[r2SCAN+rVV10] TiO₂(101̄1) (P3₁21, #152), film thickness 3.9 Å: calculated min. direct gap = 3.134 eV; vs measured: bulk TiO2 (anatase, I41/amd): smallest direct gap = 3.98 eV (experiment quoted from earlier work)